DFT results

1. Zr2Ni in I4/mcm, #140, pressure: 6 GPa: EAM (force field) (remark: without LO-TO splitting) top optical phonon 286 cm-1
2. tantalum phosphide in I41md, #109: PET-OMAD-S (machine-learned potential) (remark: without LO-TO splitting) top optical phonon 394 cm-1; vs measured: highest zone-centre phonon = 410.9 cm⁻¹ (non-centrosymmetric body-centred tetragonal (NbAs type), single crystal, 300 K, polarized micro-Raman)
3. O3-NaScO2 in R-3m, -2.4% uniaxial strain along [0001]: PET-MAD-S 1.6+D3(BJ) (machine-learned potential) (remark: without LO-TO splitting) top optical phonon 547 cm-1
4. Ba2ScTaO6 in Pmm2, #25, (010) plane strained biaxially by -1%: PBEsol (remark: without LO-TO splitting) top optical phonon 737 cm-1
5. tetragonal Zr2Fe: PET-OMat-S (machine-learned potential) (remark: without LO-TO splitting) top optical phonon 217 cm-1
6. ScInN2 in P4/mmm: PBE (remark: without LO-TO splitting) top optical phonon 496 cm-1
7. MoTaW2 in P4/mmm, #123: SevenNet-0 (machine-learned potential) (remark: without LO-TO splitting) top optical phonon 176 cm-1
8. MnCoB2 in P21/m, #11: MACE-MPA-0 (machine-learned potential) (remark: without LO-TO splitting) top optical phonon 772 cm-1
9. magnesium tin nitride in P3m1, #156: SevenNet-l3i5 (machine-learned potential) (remark: without LO-TO splitting) top optical phonon 600 cm-1
10. Au2Bi in Fd-3m, #227, pressure: 0.5 GPa: PET-OMAD-S (machine-learned potential) (remark: without LO-TO splitting) top optical phonon 190 cm-1
11. Ti3Sn3N8 in P-6, #174: PBE (remark: without LO-TO splitting) top optical phonon 793 cm-1
12. NaSrP in P-62m, #189: PET-MAD-S 1.6 (machine-learned potential) (remark: without LO-TO splitting) top optical phonon 254 cm-1